Computed values

Calculations on the orthorhombic NbIrGe(001) surface in Pnma (11.2 Å film) with PBE yield a mean NN distance of 2.554 Å, a z_max − z_min of the slab's atomic positions of 9.884 Å and a shortest nearest-neighbor distance of 2.441 Å.
Calculations on the ferroelectric orthorhombic zirconia(100) surface (10.5 Å film) with PBEsol yield a CBM depth below vacuum of 3.79 eV. Experiment gives ZrO2 (phase not stated) an electron affinity of 2.07 eV.
With PBE+D3, we obtain for orthorhombic MgGeN2 in Pna21 a theoretical Eg^dir of 2.824 eV. In experiments on MgGeN2 (Pna21), the band gap is 4.28 eV (film, optical transmittance).
With PET-OMAD-S (machine-learned potential), we obtain for monoclinic ordered In0.2Sc0.4Al0.4N in C2/m a volume of 10.3 Å^3/atom.